Calculated properties

When Sn4S5Se2Te [Cm] is calculated with DFT (PBEsol), the V/N is 25.2 Å3/atom.
We ran MACE-MPA-0 (machine-learned potential) on GaCa3 [#225] (under 2 GPa) and found that its V/N is 27.7 Å3/atom.
When SnHfSiO6 [P2] (+3% uniaxial strain along [010]) is calculated with DFT-LDA, the V/N is 19.6 Å3/atom.
We ran PET-OMat-S (machine-learned potential) on MnTiCaSrO6 [#47] ((001) biaxial strain, ε = -1.5%) and found that its V/N is 11.3 Å3/atom.
In the lab, unstrained TiSrO3 (Pm-3m) shows a volume of 11.91 Å³/atom (diffraction). We ran DFT (PBEsol) on cubic perovskite TiSrO3 (-2% strain applied along the [110] axis) and found that its V/N is 11.7 Å3/atom.
When HfTi2CN2 [#156] ((0001) biaxial strain, ε = +2%) is calculated with DFT-LDA, the V/N is 10.3 Å3/atom.
We ran DFT-LDA on CdCaAsCl [#187] and found that its V/N is 26.6 Å3/atom.
We ran PBEsol+D3 on SnCdO2 [#99] (under 2 GPa) and found that its V/N is 15.3 Å3/atom.